Calculated properties

formula; space group; system; functional; result; measured
YTaN2O; P4mm; at p = 10 GPa; TASK; calculated minimum vertical band gap 1.861 eV; YTaN2O (alloy, Pnma) at ambient pressure: band gap = 2.1 eV (diffuse reflectance)
CsVS2O8; C2/m; -; PET-OMat-S (machine-learned potential); volume per atom 16 Å^3/atom; -